HSE gives tsumgallite (GaO(OH)) a calculated direct gap Eg^dir of 5.56 eV and a calculated electronic band gap Eg with SOC included of 5.56 eV. When GaO(OH) (Pnma) is measured, the band gap is 4.9 eV (nanostructure, UV-vis absorption).

r²SCAN predicts that tetragonal NaNbO3 (P4/mbm) has a calculated direct gap Eg^dir of 2.42 eV. When NaNbO3 (Pbcm) is measured, the smallest direct gap is 4.45 eV (295 K, spectroscopic ellipsometry).